Simulation summary

LuPtGa in Pnma, no. 62 by r²SCAN => formation enthalpy -1.2 eV atom⁻¹
ThCr2Si2-type KNi2Se2 by GGA-PBE => computed band gap 0.0 eV [measured: band gap = 0 eV (metallic, no gap)]
La2PdZn in Fm-3m by r²SCAN => atomic volume 26 Å³/atom
BaSrH4 in Pmc21 by HSE => computed band gap 3.9 eV
URh2Cd2 in I4/mmm, no. 139 by r²SCAN => atomic volume 19 Å³/atom
RbPb2F5 in Cccm by r²SCAN => formation enthalpy -2.6 eV atom⁻¹
WSe2 with 40% MoSe2, doped with 10^20.6 cm⁻³ Nb, grown at 1100 °C with anion share 0.65 by VASP (PBEsol with hybrid band edges) => log10 hole carrier concentration (cm-3) 20.60, E_A − E_V 0.142 eV, μ − μ_sat -0.145 eV
CrBrClF in P-1, no. 2 by r2SCAN+rVV10 => atomic volume 21 Å³/atom
YOCl (yttrium oxychloride) in R-3m, no. 166 by r2SCAN+rVV10 => magnetization M 0.0 μ_B/atom
BaLaAl4 in P6/mmm, no. 191, hydrogen interstitial by r²SCAN => binding energy of a single interstitial H atom 0.63 eV, relaxation volume Ω_rel of an interstitial hydrogen atom -2.6 Å^3, net spin moment change of the simulation cell after inserting one hydrogen atom 0.00 Bohr magnetons
SrSbF5 in Pbcm by DD-r2SCANH with spin-orbit coupling => computed band gap 8.3 eV
In6WO12 in R-3, no. 148, hydrogen interstitial by the study of a defect (r2SCAN, against HSE06's band edges) => formation energy of the defect with the Fermi level at mid-gap, under growth conditions that favour it -0.45 eV
Ce2Os in I4/mmm, no. 139 by GGA-PBE => formation enthalpy -0.1 eV atom⁻¹
PrP5 (praseodymium pentaphosphide) in P2_1/m, no. 11 by r²SCAN => formation enthalpy -0.7 eV atom⁻¹
CdTe doped to 10^17.2 cm⁻³ with phosphorus and grown at 1000 °C in 10^0 bar of hydrogen with the anion chemical potential a fraction 0.25 of the way from the anion-poor to the anion-rich limit by our DFT code (r2SCAN) (remark: in holes, at the solubility limit) => log₁₀(doping limit/cm⁻³) 19.86
CdCl2 in P-3m1 by G0W0 from r2SCAN => offset of the lowest direct bandgap above the fundamental bandgap in one-shot GW before excitonic corrections 0.14 eV
YZr3N5 in Cm, compare: mixture by GGA-PBEsol => V_0 (PBEsol) 13.63 Å³/atom, PBEsol formation enthalpy ΔH_f at 0 K -1.714 eV atom⁻¹
KVTeO6 in P2_1/m, no. 11 by r2SCAN+U => formation enthalpy -1.8 eV atom⁻¹
LaHSe in P6_3/mmc, no. 194 by r²SCAN => magnetization M 0.0 μ_B/atom
SiO2: α-quartz with 2 N, 1 P and 1 H added, and 1 O and 1 Si removed, in charge state +1, structure fe668b by our DFT code (PBEsol) => E − E_initial -2.94 eV
AlAsO3 (aluminum arsenite) in R-3, no. 148 by HSE06+D3 => computed band gap 5.1 eV
PbThF8 in P-4, no. 81 by HSE => computed band gap 5.0 eV
tantalum-doped WS2 with a dopant concentration of 10^20.65 cm⁻³, grown at 1100 °C and anion share 0.8 by HSE06 defect energies with mass action => log10 hole carrier concentration (cm-3) 20.65, log₁₀ solid solubility (cm⁻³) 20.75, μ − μ_sat -0.0743 eV
YbAuZn in Pnma by r²SCAN => atomic volume 20 Å³/atom